Formula & Symmetry & Case & experiment & Functional & Remark & Result \\
\hline
TiGeO$_{4}$ & F$\bar{4}$3m, cubic & - & - & MS2 & doubtful: it includes the strain energy of another functional's geometry & ΔH$_{f}$ -2.33 eV/atom \\
ZrHfC$_{2}$ & P4/mmm, tetragonal & - & - & PBEsol & - & cell volume per atom 12.5 Å3/atom \\
HZO & Pc, monoclinic & +1.6% biaxial strain in the (001) plane & - & SCAN & - & average electron effective mass 2.35 m_e \\
AuScZn$_{2}$ & Fm$\bar{3}$m, cubic & - & - & vdW-DF-cx & - & density of states within about 0.2 eV of the Fermi energy 0.311 states/eV per atom; Fermi velocity averaged over the Fermi surface 6.563 10⁵ m/s; shear modulus (VRH average) 43.35 GPa; E$_{Hill}$ 115.4 GPa; elastic stiffness coefficient c$_{11}$ 136.7 GPa; elastic stiffness coefficient c$_{12}$ 102.5 GPa \\
PbTiO$_{2}$Te & Pmm2, orthorhombic & - & - & PBEsol & - & cell volume per atom 20.1 Å3/atom \\
CdHgZnS3 & P3m1 & -3.6% biaxial strain in the (0001) plane & - & LDA & without LO-TO splitting & highest-frequency Γ mode without LO–TO splitting 353 cm⁻¹ \\
GeSi7 & Pm & on the lattice of SnSi7 & - & AM05 & - & calculated minimum direct band gap 0.472 eV \\
ZrW$_{2}$TaSi$_{4}$ & Pm, monoclinic & - & - & SevenNet-l3i5 (machine-learned potential) & - & wavenumber of the lowest-lying optical phonon at the Brillouin zone centre (negative if imaginary) 79.14 cm⁻¹ \\
WMo$_{3}$N$_{2}$ & Cm, monoclinic & -3% biaxial strain in the (001) plane & - & PW91 & - & calculated band gap 0.00 eV \\
C40 chromium disilicide & P6$_{2}$22, hexagonal & - & smallest direct gap = 0.67 eV (optical absorption) & optB88-vdW & - & calculated minimum direct band gap 0.570 eV \\
InAlN2 & Pmn21 & - & Al0.5In0.5N (alloy, wurtzite, P63mc): optical gap = 2.56 eV (film, sputtered on sapphire, degenerate n-type 10^20-10^21 cm-3, Burstein-Moss shifted) & r²SCAN & - & calculated minimum direct band gap 1.375 eV \\
WMoS$_{4}$ & P$\bar{6}$m2, hexagonal & - & WMoS4 (alloy, P63/mmc): band gap = 1.4 eV (photoluminescence at ambient conditions) & GFN1-xTB (tight binding) & doubtful: it relaxed to a cell whose proportions differ from the given one's by over 8% & calculated band gap 0.93 eV \\
Nb$_{2}$B & I4/mcm, tetragonal & - & - & PET-OMat-S (machine-learned potential) & - & cell volume per atom 13.9 Å3/atom \\
ScFeGe & P$\bar{6}$2m, hexagonal & spins ferromagnetic & ScFeGe (hexagonal Fe2P-type, P-62m): ordered moment = 0.53 μB (single crystal, for Fe, 4 K, single-crystal neutron diffraction) & LAK & - & density of states within about 0.4 eV of the Fermi energy 0.469 states/eV per atom; spin polarization P close to the Fermi level -34.14 %; largest local spin magnetic moment μ$_{spin}$ 3.032 μB \\
Eu$_{2}$ZnSe$_{3}$ & I4/mmm, tetragonal & - & - & PBE & - & total magnetic moment per atom 2.25 μB/atom \\
ScAlN$_{2}$ & P3m1, trigonal & at 6 GPa & - & PET-OMat-S (machine-learned potential) & - & cell volume per atom 12.1 Å3/atom \\
GaAlO3 & R-3 & -1.6% biaxial strain in the (0001) plane & - & PBEsol+D3 & - & cell volume per atom 8.9 Å3/atom \\
TiCu & R-3m & - & TiCu (P4/mmm): volume = 14.08 Å³/atom (diffraction) & EAM (force field) & doubtful: it relaxed to a cell whose proportions differ from the given one's by over 8% & cell volume per atom 15.0 Å3/atom \\
In$_{3}$ClBr$_{2}$ & P$\bar{6}$m2, hexagonal & - & - & PBEsol & doubtful & static relative permittivity 37.5 \\
Ca$_{2}$CdSnS$_{4}$ & P4/mmm, tetragonal & - & - & LDA & - & cell volume per atom 21.6 Å3/atom \\
Ag$_{2}$Co$_{3}$ & R$\bar{3}$m, rhombohedral & - & - & MACE-MPA-0 (machine-learned potential) & - & cell volume per atom 13.9 Å3/atom \\
B2 AlCo & Pm$\bar{3}$m, cubic & - & - & LDA+SOC & - & density of states within about 0.2 eV of the Fermi energy 0.508 states/eV per atom; Fermi velocity averaged over the Fermi surface 3.072 10⁵ m/s \\
Ti$_{3}$Fe$_{6}$Sn$_{2}$C & P$\bar{3}$m1, trigonal & - & - & PBEsol & - & cell volume per atom 12.1 Å3/atom \\
tungsten trisulfide & P6/mmm, hexagonal & at 4 GPa & - & r²SCAN & - & calculated band gap 0.00 eV \\